Calculated properties

HSE12s run on MgPbSe2 (C2/m), S substituting for Se (next to 3 Mg and 3 Pb), 1 in 16 finished: calculated largest gap near E_F = 1.227 eV, calculated energy gap between occupied and unoccupied states = 1.227 eV
LDA run on ScGe2TaO8 (I-4m2) finished: calculated largest gap near E_F = 3.723 eV, calculated energy gap between occupied and unoccupied states = 3.723 eV
PBEsol run on GaAl4B3N8 (Cm), neutral N vacancy (VN) (site 3 of 8), 32-atom supercell finished: calculated largest gap near E_F = 2.198 eV, calculated energy gap between occupied and unoccupied states = 0.377 eV
DD-RSH-CAM run on ZrS3 (P21/m) finished: calculated largest gap near E_F = 2.333 eV, calculated energy gap between occupied and unoccupied states = 2.333 eV [observed: band gap 2.0 eV (roughly, at an unstated temperature)]